[DFT-HSE06] Ag2CdSeSiTe3 in Cm, (100) biaxial strain, ε_∥ = -3.6%, ε_⊥ = 0: theoretical E_g^dir = 1.381 eV, energy relative to the unstrained structure = 25.79 meV atom⁻¹, mean in-plane stress (negative in compression) = -3.902 GPa
[r²SCAN+D3(BJ)] MgO6Sc2Zn2 in R3m: relative permittivity ε_r (electronic contribution, averaged over directions) = 3.844, directionally averaged long-wavelength refractive index = 1.961, extraordinary minus ordinary refractive index = -0.044
[rVV10] O3S in P2_1/c, (010) biaxial strain, ε_∥ = +3%, ε_⊥ = 0: theoretical E_g^dir = 4.839 eV
[HSE06+D3(BJ)] AlAsBN in Amm2: theoretical E_g^dir = 3.200 eV
[HISS] PtS2SeSn in C2/m, (010) biaxial strain, ε_∥ = -2.25%, ε_⊥ = 0: theoretical bandgap = 2.35 eV
[DFT (LDA)] MnPd2Sn in Fm-3m: mean atomic volume = 15.4 A^3/atom; vs experiment: volume = 16.25 Å³/atom (diffraction)
[DFT-PBEsol] BiInO8Ta2 in P-1, (001) plane strained biaxially by -1.6%: lowest q = 0 optical phonon frequency ν_opt (minus sign if imaginary) = 55.68 cm-1
[DFT-r2SCAN] HgPb6Se3Te4 in R3m (remark: without LO-TO splitting): ω_max(Γ) = 159 cm-1
[DFT-HSE06] AgMgO6SSe in Cm: theoretical bandgap = 0.00 eV
[r²SCAN+D3(BJ)] Ba2CuZn in P4/mmm, at the lattice parameters of Ba2AuCu: density of states N(E) averaged over approximately E_F ± 0.2 eV = 1.062 states/eV per atom
[DFT-PBEsol] GeN2SiV4 in P-6m2: mean atomic volume = 11.1 A^3/atom
[HISS] Zr2Ti2GeSi in P4mm (remark: without LO-TO splitting): ω_max(Γ) = 358 cm-1
[PET-MAD-S 1.6 (machine-learned potential)] Al4NP2As in Pm, on the lattice of Ga4NP2As: lowest q = 0 optical phonon frequency ν_opt (minus sign if imaginary) = 104.4 cm-1
[DFT-HSE06] Al2NiPt in I-4m2: mean atomic volume = 13.2 A^3/atom
[DFT-PBEsol] Sc2Co2MnRuGe4 in C222 (remark: not the ground state): theoretical bandgap = 0.00 eV
[DFT-r2SCAN] InO2V in R-3m: average nearest-neighbour interatomic distance = 2.089 angstrom, average In-site bond length (2 nearest neighbors) = 2.312 angstrom
[HSE06+D3] BrI3Mg2 in Pm, under uniaxial strain of +1.5% in the [010] direction: theoretical bandgap = 4.52 eV
[DFT-PBEsol] GeSi2 in I-4m2, -1% biaxial strain in the (001) plane (remark: without LO-TO splitting): ω_max(Γ) = 484 cm-1
[DFT-PBEsol] Cu3Ta in Fm-3m: lowest q = 0 optical phonon frequency ν_opt (minus sign if imaginary) = 158.6 cm-1
[PBEsol+SOC] FLaTe in P6_3/mmc: CBM effective mass = 0.25 mₑ
[DFT-r2SCAN] Fe2Hf3Ni in P4/mmm, under uniaxial strain of +3% in the [100] direction: theoretical bandgap = 0.00 eV
[PBEsol+SOC] Al2GaY in P4/mmm (remark: doubtful): mean Fermi speed = 6.573 10⁵ m/s
[DFT-PBEsol] Hf2WB2 in P4/mbm, on the lattice of Ta2WB2: density of states N(E) averaged over approximately E_F ± 0.2 eV = 0.417 states/eV per atom
[DFT-r2SCAN] MoRuZr in I4mm: formation energy = -0.10 eV/atom
[r²SCAN+rVV10] CuPtRuTa in Pmmm: theoretical bandgap = 0.00 eV
[HISS] Mg2NiSc2 in Fmmm: mean atomic volume = 20.3 A^3/atom
[DFT (LDA)] CaCl4Pb in P4/mmm: lowest q = 0 optical phonon frequency ν_opt (minus sign if imaginary) = 67.54 cm-1, relative permittivity ε_r (electronic contribution, averaged over directions) = 4.183, directionally averaged long-wavelength refractive index = 2.045, extraordinary minus ordinary refractive index = 0.004
[PET-OMAD-S (machine-learned potential)] Ga2Ir in Fm-3m: bulk modulus B_0 = 138 GPa
[vdW-DF-C09] FNiO2 in C222_1: formation energy = -1.07 eV/atom
[GAM] CsLiI2 in P4/nmm, -3% uniaxial strain along [001]: mean atomic volume = 44.2 A^3/atom
[optB88-vdW] AuCsPbTe2 in Cmme: CBM effective mass = 0.43 mₑ
[DFT-r2SCAN] F6KTa in R-3m (remark: without LO-TO splitting): ω_max(Γ) = 693 cm-1